Cu3AuSn6 (R-3m) by PET-OMat-S (machine-learned potential) -> lowest optical phonon at the zone centre (negative if imaginary) 36.10 cm⁻¹
Mg3Cd2HgSe6 (P3m1), at 2 GPa by SCAN -> hole mass (harmonic mean over directions) 0.353 m_e
monoclinic tantalum(IV) telluride (C2/m), +1.5% biaxial strain in the (100) plane by r2SCAN+D3(BJ) -> volume 26.9 Å³/atom [measured: unstrained TaTe2 (C2/m): volume 26.32 Å³/atom (diffraction)]
ZrCo6Sn4Si2 (P-6m2) by DFT-PBEsol -> volume 14.3 Å³/atom
Ge2H12B2N2 (P21/c) by optB88-vdW (remark: doubtful) -> hole mass (harmonic mean over directions) 2.094 m_e
lithium metaantimonate (R-3c) by hybrid DFT (HSE06) -> electron effective mass 0.47 m_e
Mg2Sc6O (Fm-3m), -3.6% biaxial strain in the (001) plane, other dimensions held by BEEF-vdW -> density of states within about 0.2 eV of the Fermi level 1.057 states/eV per atom, energy relative to the unstrained cell 26.85 meV/atom, mean in-plane stress, positive in tension -6.135 GPa
Ba2Sr4TiO8 (I4/mmm) by LDA+U -> volume 17.3 Å³/atom